Calculated properties

niobium iron antimonide (NbFeSb) (F$\bar{4}$3m, cubic); PBE; unit-cell edge length a: 5.957 Å; mass per unit volume: 8.502 g/cm3; average distance from each atom to its closest neighbor: 2.579 Å [measured: a = 5.956 Å (300 K, powder XRD)]
Zn-In compound ZnIn$_2$ (I4/mcm, tetragonal), uniaxially strained by +2.4% along [001]; PBE; unit-cell edge length a: 6.986 Å; c-axis length: 5.710 Å; mass per unit volume: 7.031 g/cm3; average distance from each atom to its closest neighbor: 2.950 Å; shortest In–neighbor distance in the first coordination shell: 2.997 Å; longest In–X distance (X = first-shell neighbor): 3.726 Å
indium aluminum phosphide (InAlP$_2$) (P$\bar{4}$m2, tetragonal), uniaxially strained by +0.5% along [110]; PBE; unit-cell edge length a: 4.050 Å; c-axis length: 5.717 Å; mass per unit volume: 3.608 g/cm3; average distance from each atom to its closest neighbor: 2.444 Å; shortest P–neighbor distance in the first coordination shell: 2.407 Å; longest P–X distance (X = first-shell neighbor): 2.555 Å
hafnium zirconium titanium oxide (Hf$_2$ZrTiO$_8$) (I$\bar{4}$2m, tetragonal), ε$_{biax}$ = +1% in the (001) plane; PBE; unit-cell edge length a: 5.096 Å; c-axis length: 10.45 Å; mass per unit volume: 7.638 g/cm3; average distance from each atom to its closest neighbor: 1.993 Å; shortest Ti–neighbor distance in the first coordination shell: 1.869 Å; longest Ti–X distance (X = first-shell neighbor): 1.869 Å
rutile F$_2$Mg, uniaxially strained by +0.8% along [110]; PBE; unit-cell edge length a: 4.703 Å; c-axis length: 3.077 Å; mass per unit volume: 3.040 g/cm3; average distance from each atom to its closest neighbor: 2.015 Å; shortest Mg–neighbor distance in the first coordination shell: 2.010 Å; longest Mg–X distance (X = first-shell neighbor): 2.026 Å [measured: unstrained F2Mg (P42/mnm): density 3.18 g/cm³ (Irtran 1); unstrained F2Mg (rutile, P42/mnm): a = 4.64, c = 3.06 Å]
rubidium nickel tin oxide (Rb$_2$NiSn$_2$O$_6$) (C222$_1$, orthorhombic); PBE+U; unit-cell edge length a: 6.935 Å; b-axis length: 10.77 Å; c-axis length: 11.62 Å
alpha-GeTe (R3m, rhombohedral), at 4.5 GPa; r2SCAN; unit-cell edge length a: 4.104 Å; c-axis length: 10.35 Å; mass per unit volume: 6.607 g/cm3; average distance from each atom to its closest neighbor: 2.787 Å; shortest Ge–neighbor distance in the first coordination shell: 2.787 Å; longest Ge–X distance (X = first-shell neighbor): 3.089 Å [measured: GeTe (R3m) at ambient pressure: a = 4.16, c = 10.677 Å (powder XRD); GeTe (rhombohedral, low-temperature, R3m) at ambient pressure: density 6.29 g/cm³ (x-ray density)]
SSeZn$_2$ (R3m, rhombohedral), uniaxially strained by -1.2% along [0001]; PBEsol; unit-cell edge length a: 3.899 Å; c-axis length: 18.84 Å; mass per unit volume: 4.857 g/cm3; average distance from each atom to its closest neighbor: 2.344 Å; shortest S–neighbor distance in the first coordination shell: 2.307 Å; longest S–X distance (X = first-shell neighbor): 2.353 Å
AsClV (Amm2, orthorhombic), uniaxially strained by -0.8% along [001]; PBE+D3(BJ); unit-cell edge length a: 13.25 Å; b-axis length: 3.117 Å; c-axis length: 5.107 Å; mass per unit volume: 5.080 g/cm3; average distance from each atom to its closest neighbor: 2.470 Å; shortest Cl–neighbor distance in the first coordination shell: 2.369 Å
hafnium tantalum niobium nitride (HfTa$_2$Nb$_2$N$_5$) (I4mm, tetragonal), ε$_{biax}$ = +0.8% in the (001) plane; PBEsol; unit-cell edge length a: 3.122 Å; c-axis length: 22.23 Å; mass per unit volume: 12.21 g/cm3; average distance from each atom to its closest neighbor: 2.185 Å; shortest Nb–neighbor distance in the first coordination shell: 2.193 Å; longest Nb–X distance (X = first-shell neighbor): 2.355 Å
NbWSi4 (P21/m), +1.2% biaxial strain in the (001) plane; PBEsol; unit-cell edge length a: 4.653 Å; b-axis length: 4.624 Å; c-axis length: 7.905 Å; mass per unit volume: 7.597 g/cm3; average distance from each atom to its closest neighbor: 2.622 Å; shortest W–neighbor distance in the first coordination shell: 2.616 Å
CN$_4$Nb$_3$Ta$_2$ (Cm, monoclinic); PBEsol; unit-cell edge length a: 7.652 Å; b-axis length: 2.949 Å; c-axis length: 9.976 Å; mass per unit volume: 10.96 g/cm3; average distance from each atom to its closest neighbor: 2.201 Å; angle β between the conventional lattice vectors a and c: 107.4 deg
manganese sulfide (MnS) (Cmc2$_1$, orthorhombic); PBEsol; unit-cell edge length a: 3.815 Å; b-axis length: 6.420 Å; c-axis length: 6.320 Å; mass per unit volume: 3.733 g/cm3; average distance from each atom to its closest neighbor: 2.316 Å; shortest Mn–neighbor distance in the first coordination shell: 2.316 Å [measured: MnS (alabandite, Fm-3m): density 4.05 g/cm³ (given as specific gravity, natural mineral)]
barium aluminum zirconium oxide (BaAl$_2$ZrO$_6$) (P2$_1$/m, monoclinic), at 1.5 GPa; PBEsol; unit-cell edge length a: 5.299 Å; b-axis length: 9.571 Å; c-axis length: 5.354 Å; mass per unit volume: 4.630 g/cm3; average distance from each atom to its closest neighbor: 1.866 Å; shortest O–neighbor distance in the first coordination shell: 1.735 Å
GeHfO$_4$ (Cmmm, orthorhombic), ε$_{biax}$ = -1.5% in the (001) plane; LDA; unit-cell edge length a: 6.358 Å; b-axis length: 6.478 Å; c-axis length: 3.054 Å; mass per unit volume: 8.320 g/cm3; average distance from each atom to its closest neighbor: 1.908 Å; shortest O–neighbor distance in the first coordination shell: 1.847 Å
YHf2Zr (P-6m2), at 1 GPa; PBEsol; unit-cell edge length a: 3.229 Å; c-axis length: 10.30 Å; mass per unit volume: 9.586 g/cm3; average distance from each atom to its closest neighbor: 3.119 Å; shortest Y–neighbor distance in the first coordination shell: 3.229 Å; longest Y–X distance (X = first-shell neighbor): 3.279 Å
In2GaAlN4 (Pm); PBEsol; unit-cell edge length a: 5.760 Å; b-axis length: 3.326 Å; c-axis length: 5.814 Å; mass per unit volume: 6.038 g/cm3; average distance from each atom to its closest neighbor: 1.963 Å; angle β between the conventional lattice vectors a and c: 109.3 deg
GeS$_4$Sn (P2/m, monoclinic); PBE+D3(BJ); unit-cell edge length a: 5.767 Å; b-axis length: 3.538 Å; c-axis length: 6.151 Å; mass per unit volume: 4.228 g/cm3; average distance from each atom to its closest neighbor: 2.463 Å; angle β between the conventional lattice vectors a and c: 90.14 deg
hafnium titanium vanadium nitride (HfTiVN$_3$) (I4mm, tetragonal); r2SCAN; unit-cell edge length a: 3.048 Å; c-axis length: 13.07 Å; mass per unit volume: 8.736 g/cm3; average distance from each atom to its closest neighbor: 2.068 Å; shortest V–neighbor distance in the first coordination shell: 2.054 Å; longest V–X distance (X = first-shell neighbor): 2.310 Å
Pb2ZrTiO6 (Amm2), +1.5% biaxial strain in the (001) plane; PBEsol; unit-cell edge length a: 8.053 Å; b-axis length: 5.857 Å; c-axis length: 5.862 Å; mass per unit volume: 7.801 g/cm3; average distance from each atom to its closest neighbor: 2.018 Å; shortest Pb–neighbor distance in the first coordination shell: 2.368 Å
CO$_6$Si$_2$ (C2, monoclinic), at 2 GPa; LDA; unit-cell edge length a: 7.410 Å; b-axis length: 4.761 Å; c-axis length: 5.013 Å; mass per unit volume: 3.083 g/cm3; average distance from each atom to its closest neighbor: 1.477 Å; shortest C–neighbor distance in the first coordination shell: 1.375 Å
O3-NaO$_2$Sc (R$\bar{3}$m, rhombohedral); PBEsol; unit-cell edge length a: 3.150 Å; c-axis length: 16.23 Å; mass per unit volume: 3.570 g/cm3; average distance from each atom to its closest neighbor: 2.201 Å [measured: a = 3.166, c = 16.27 Å (diffraction)]
CGe$_2$OS (Cc, monoclinic), ε$_{biax}$ = +1.5% in the (001) plane; PBE; unit-cell edge length a: 9.910 Å; b-axis length: 6.596 Å; c-axis length: 5.727 Å; mass per unit volume: 3.647 g/cm3; average distance from each atom to its closest neighbor: 1.923 Å; shortest C–neighbor distance in the first coordination shell: 1.877 Å
CGeSeZn (I2$_1$2$_1$2$_1$, orthorhombic), ε$_{biax}$ = +4.5% in the (100) plane; PBEsol; unit-cell edge length a: 4.657 Å; b-axis length: 5.332 Å; c-axis length: 11.08 Å; mass per unit volume: 5.529 g/cm3; average distance from each atom to its closest neighbor: 2.127 Å; shortest Ge–neighbor distance in the first coordination shell: 1.978 Å
LiAgCSe3 (Cc), at 6 GPa; PBEsol; unit-cell edge length a: 10.50 Å; b-axis length: 6.134 Å; c-axis length: 7.338 Å; mass per unit volume: 5.595 g/cm3; average distance from each atom to its closest neighbor: 2.068 Å
cesium yttrium titanium oxide (CsYTi$_2$O$_6$) (P4/mmm, tetragonal), at 10 GPa; PBE; unit-cell edge length a: 3.915 Å; c-axis length: 7.696 Å; mass per unit volume: 5.820 g/cm3; average distance from each atom to its closest neighbor: 2.085 Å; shortest O–neighbor distance in the first coordination shell: 1.892 Å; longest O–X distance (X = first-shell neighbor): 1.977 Å
In$_4$PSb$_3$ (Cm, monoclinic), ε$_{biax}$ = +0.8% in the (010) plane; PBEsol; unit-cell edge length a: 15.03 Å; b-axis length: 4.471 Å; c-axis length: 7.853 Å; mass per unit volume: 5.470 g/cm3; average distance from each atom to its closest neighbor: 2.696 Å; shortest In–neighbor distance in the first coordination shell: 2.568 Å
cadmium zinc telluride (Cd$_2$ZnTe$_3$) (Cm, monoclinic); PBE; unit-cell edge length a: 23.77 Å; b-axis length: 4.577 Å; c-axis length: 7.937 Å; mass per unit volume: 5.490 g/cm3; average distance from each atom to its closest neighbor: 2.756 Å; angle β between the conventional lattice vectors a and c: 109.4 deg
Ba2SrPbO (P4/mmm), +3.6% biaxial strain in the (001) plane; PBE; unit-cell edge length a: 5.704 Å; c-axis length: 5.139 Å; mass per unit volume: 5.815 g/cm3; average distance from each atom to its closest neighbor: 2.936 Å; shortest Pb–neighbor distance in the first coordination shell: 3.839 Å; longest Pb–X distance (X = first-shell neighbor): 4.033 Å
tetragonal O$_3$PbTi (P4mm, tetragonal), ε$_{biax}$ = -3.6% in the (001) plane; PBEsol; unit-cell edge length a: 3.735 Å; c-axis length: 4.707 Å; mass per unit volume: 7.663 g/cm3; average distance from each atom to its closest neighbor: 1.973 Å; shortest Pb–neighbor distance in the first coordination shell: 2.465 Å; longest Pb–X distance (X = first-shell neighbor): 2.761 Å [measured: unstrained O3PbTi (P4mm): density 7.9 g/cm³ (single crystal); unstrained O3PbTi (tetragonal, P4mm): a = 3.904, c = 4.151 Å]
tungsten molybdenum nitride (WMo$_3$N$_4$) (C2/m, monoclinic), uniaxially strained by +3% along [010]; r2SCAN; unit-cell edge length a: 12.33 Å; b-axis length: 2.939 Å; c-axis length: 4.911 Å; mass per unit volume: 10.73 g/cm3; average distance from each atom to its closest neighbor: 2.165 Å; shortest N–neighbor distance in the first coordination shell: 2.154 Å
Hf$_3$Se$_4$Te$_4$Ti, two-dimensional structure; PBE; unit-cell edge length a: 7.635 Å; average distance from each atom to its closest neighbor: 2.701 Å; geometric thickness (center to center of the outermost atoms): 3.390 Å